LDA (VWN) gives ordered W<sub>0.5</sub>Mo<sub>0.5</sub>SSe [P-6m2] (external pressure of 6 GPa) a calculated direct band gap of 0.945 eV. In experiments on W0.5Mo0.5SSe (alloy, P63/mmc), the optical gap is 1.74 eV (nanostructure, UV-Vis absorbance).
DFT (r2SCAN) predicts that ordered Sc<sub>0.5</sub>Al<sub>0.5</sub>N [P4/mmm] (+1.5% equibiaxial strain in (100)) has a volume of 10 Å³ per atom.
r2SCAN+rVV10 predicts that MoS<sub>4</sub>Ta [P-3m1] (remark: doubtful: it includes the strain energy of another functional's geometry) has an enthalpy of formation of -1.1 eV per atom.
PW91 gives ordered Ge<sub>0.25</sub>Si<sub>0.75</sub> [P3m1] (+2.4% equibiaxial strain in (0001)) (remark: doubtful: the gap is so narrow that the bands may be inverted) a hole conductivity effective mass (directional harmonic mean) of 0.161 m₀.